| Compound | Symmetry | Case | Theory | Remark | Result | experimental value |
|---|---|---|---|---|---|---|
| Ta2Ni3Zn | P6_3/mmc | - | AM05 | - | density of states within about 0.4 eV of the Fermi level 1.064 states/eV per atom | - |
| indium monotelluride | R-3m | - | rVV10 | - | volume 37.3 Å³/atom | InTe (Fm-3m): volume = 29.22 Å³/atom (diffraction) |
| ScMoO2 | R-3m | (10-10) surface, 3.5 Å film | HISS | - | calculated band gap 0.00 eV | - |
| ZrIrNiAl (110) surface | F-43m | 6.6 Å thick film | DFT (LDA) | - | calculated band gap 0.00 eV | - |
| Ti3Zn3N | Fd-3m | In at the Zn position (In_Zn) (6-fold site), substituted fraction x = 1/12 | DFT (r2SCAN) | - | lattice constant a 11.48 Å; mean distance from the doped site to its 6 nearest neighbours 2.596 Å; change in volume per atom 2.149 % | - |
| Ta2CuPtPd12 | I4/mmm | - | PET-OMAD-S (machine-learned potential) | - | bulk modulus 207 GPa | - |
| ScCoCuIn | F-43m | - | DFT-PBEsol | - | lattice constant a 6.229 Å; density 7.756 g/cm³; mean distance to the nearest neighbour 2.697 Å; shortest distance between two atoms 2.697 Å | - |
| Ba2LuInSe5 | P2_1 | neutral In vacancy (V_In), periodic cell with 36 atoms | DFT (r2SCAN) | - | calculated widest gap near the Fermi level 1.085 eV; calculated gap between filled and empty levels 0.426 eV | - |
| InHfZr4N4 | Cm | - | DFT (r2SCAN) | - | density of states within about 0.4 eV of the Fermi level 0.472 states/eV per atom; energy of mixing from InHf5N4 and InZr5N4 in the C2/m structure -8.869 meV/atom | - |
| CaSe | P63/mmc | - | hybrid DFT (HSE06) | - | calculated band gap 2.58 eV | CaSe (NaCl structure, Fm-3m): band gap = 3.85 eV (2 K, indirect, X-Gamma) |
| In4P3As | Pmm2 | S at the As position (S_As), substituted fraction x = 1/4 | vdW-DF-cx | doubtful: it includes the strain energy of another functional's geometry | substitution energy -0.10 eV | - |
| Mg5In2Ga (100) surface | I4/mmm | 11.1 Å thick film | hybrid DFT (HSE06) | doubtful: it includes the strain energy of another functional's geometry | surface energy 0.67 J/m2 | - |
| Cs3PS3 | R3m | neutral antisite P on the S sublattice (P_S), periodic cell with 28 atoms | DFT (LDA) | - | net spin moment of the cell 1 μB; largest spin moment on one atom 0.394 μB | - |
| Zr5Te6 | P-3m1 | Br at the Te position (Br_Te) (site 3 of 3), substituted fraction x = 1/18 | DFT-PBEsol | - | density of states within about 0.4 eV of the Fermi level 0.594 states/eV per atom | - |
| In3B2PAs4 | Imm2 | - | DFT-PBEsol | - | volume 21.0 Å³/atom | - |
| Ta5Sn | - | (010) film, t_film ≈ 14 Å, surface ∥ parent {110}_cubic, outermost Ta → W | DFT-PBEsol | - | density of states within about 0.2 eV of the Fermi level 0.800 states/eV per atom | - |
| Ir3Ni | P-6m2 | neutral antisite Ni on the Ir sublattice (Ni_Ir) (next to 12 Ir), periodic cell with 36 atoms | hybrid DFT (HSE06) | - | density of states within about 0.4 eV of the Fermi level 0.933 states/eV per atom | - |
| Mo3Al8 (100) surface | C2/m | 9.0 Å thick film | hybrid DFT (HSE06) | - | density of states within about 0.2 eV of the Fermi level 0.340 states/eV per atom | - |
| Hf2CoCu3Al2 | P3m1 | Cd at the Cu position (Cd_Cu) (next to 3 Al, 3 Co, 1 Cu and 4 Hf), substituted fraction x = 1/12 | DFT (r2SCAN) | - | lattice constant a 4.157 Å; lattice constant c 8.033 Å; mean distance from the doped site to its 11 nearest neighbours 2.757 Å; change in volume per atom 1.941 % | - |
| CuSO3 | C2/m | - | LDA+U | - | largest spin moment on one atom 0.549 μB | - |
| Pd2In3 | P-3m1 | Ag at the Pd position (Ag_Pd), substituted fraction x = 1/12 | DFT (r2SCAN) | - | density of states within about 0.4 eV of the Fermi level 0.255 states/eV per atom | - |
| CsCl2 | I4/mmm | (110) surface, 10.0 Å film | DFT (r2SCAN) | - | surface energy 0.10 J/m2 | - |
| Zn2Al3 | P-3m1 | - | MVS | - | density of states within about 0.4 eV of the Fermi level 0.335 states/eV per atom | - |
| Ti2Ga3 (110) surface | P4/m | 17.6 Å thick film | DFT-PBEsol | - | surface energy 2.19 J/m2 | - |
| PrCu2Ge2 (100) surface | I4/mmm | 4.1 Å thick film | DFT-PBEsol | - | magnetic moment 0.45 μB/atom | - |
| ZrTiN (001) surface | C2/m | 14.8 Å thick film | DFT-PBEsol | - | density of states within about 0.2 eV of the Fermi level 0.947 states/eV per atom | - |
| lead polonide | Fm-3m | neutral antisite Pb on the Po sublattice (Pb_Po), 32-atom supercell, Po-rich conditions | r²SCAN+rVV10 | - | formation energy 2.61 eV | - |
| Au5Ag | P-62m | (10-10) surface, 17.2 Å film | TM | - | density of states within about 0.2 eV of the Fermi level 0.299 states/eV per atom | - |
| BeHg3Te4 | Amm2 | Ag at the Hg position (Ag_Hg) (site 2 of 2), substituted fraction x = 1/12 | rVV10 | doubtful: it includes the strain energy of another functional's geometry | substitution energy 0.21 eV | - |
| Hf3Se2 | I4/mmm | sheet, 1 monolayer | r²SCAN+D3(BJ) | - | formation energy -1.00 eV/atom | - |
| β-Ti3Au | Pm-3n | Ca substituting for Ti, 1 in 24 | DFT (r2SCAN) | - | substitution energy 2.37 eV | - |
| In2Sb2SeTe5 | Cm | neutral antisite Te on the In sublattice (Te_In) (6-fold site), periodic cell with 30 atoms | r²SCAN+D3(BJ) | - | mean outward shift of the defect site's first shell of neighbours 0.060 Å; largest shift of a host atom 0.146 Å | - |